SnSi$_{2}$O$_{6}$ [No. 21], uniaxial [010] strain of +2% / PBEsol / mean atomic volume: 16.3 Å3/atom
In$_{3}$GaTe$_{2}$Se$_{2}$ [No. 156], uniaxial [1$\bar{1}$00] strain of +0.5% / PBE+D3(BJ) / mean atomic volume: 30.9 Å3/atom
GeSSe [P3m1] / PBE+D3(BJ) / mean atomic volume: 20.8 Å3/atom
LiBaBi [P-62m], +1% uniaxial strain along [0001] / PBE+D3 / mean atomic volume: 34.1 Å3/atom
RuSn$_{2}$ intermetallic [No. 136] / RPBE / mean atomic volume: 24.9 Å3/atom [observed: RuSn2 (I4/mcm): volume = 19.37 Å³/atom (diffraction)]
InGaAl2O6 [R3], +2% biaxial strain in the (0001) plane / SevenNet-l3i5+D3(BJ) (machine-learned potential) / mean atomic volume: 10.2 Å3/atom
CuAu-ordered InGaP2 [P-4m2] / LAK / mean atomic volume: 23.7 Å3/atom
NiAl$_{9}$ intermetallic [No. 187] / r²SCAN / mean atomic volume: 15.2 Å3/atom
NaLi$_{3}$H$_{8}$N$_{4}$ [No. 5] / PET-MAD-S 1.6+D3(BJ) (machine-learned potential) / mean atomic volume: 8.6 Å3/atom
Hg$_{2}$SeTe [No. 160] / MACE-MPA-0 (machine-learned potential) / mean atomic volume: 34.1 Å3/atom
cobalt palladium nickel silicide CoPdNi$_{2}$Si$_{8}$ [No. 8] / r²SCAN / mean atomic volume: 13.5 Å3/atom
PbSnSeTe [P4/mmm], +3% biaxial strain in the (001) plane / SCAN / mean atomic volume: 32.6 Å3/atom
tin tungsten oxide SnWO$_{5}$ [No. 26], uniaxial [001] strain of -2% / r2SCAN+SOC / mean atomic volume: 15.5 Å3/atom
strontium zirconium ruthenium oxide Sr$_{2}$ZrRuO$_{6}$ [No. 87], -0.8% (100) biaxial strain / PBE / mean atomic volume: 13.1 Å3/atom
In$_{2}$GaAsSb$_{2}$ [No. 156], uniaxial [1$\bar{1}$00] strain of +2% / PBE / mean atomic volume: 32.4 Å3/atom
yttrium platinum silicide YPt$_{2}$Si$_{2}$ [No. 129] / CHGNet 0.3.0 (machine-learned potential) / mean atomic volume: 17.4 Å3/atom
FeLiOS [P4/nmm] / PBEsol (remark: not the ground state) / mean atomic volume: 12.5 Å3/atom
CdHgAsCl [No. 156] / PBE+D3(BJ) / mean atomic volume: 29.9 Å3/atom
t-selenium, uniaxial [11$\bar{2}$0] strain of -1.5% / PBEsol+D3(BJ) (remark: doubtful: it relaxed to a cell whose proportions differ from the given one's by over 8%) / mean atomic volume: 22.0 Å3/atom [observed: unstrained Se (P3121): volume = 27.26 Å³/atom (diffraction)]
WTiSSe3 [P3m1], +1% biaxial strain in the (0001) plane / PBE+D3(BJ) / mean atomic volume: 20.1 Å3/atom
Cd (cadmium metal) [No. 191] / PBEsol / mean atomic volume: 21.6 Å3/atom [observed: Cd (P63/mmc): volume = 21.59 Å³/atom (diffraction)]
ReSeTe [No. 160] / PBE+D3(BJ) / mean atomic volume: 21.3 Å3/atom
Mg5Zn2O7 [I4/mmm], +1.2% uniaxial strain along [001] / PBE / mean atomic volume: 9.8 Å3/atom
Mo [Im-3m], +1.6% biaxial strain in the (001) plane / MEAM (force field) / mean atomic volume: 15.9 Å3/atom [observed: unstrained Mo (Im-3m): volume = 15.59 Å³/atom (diffraction)]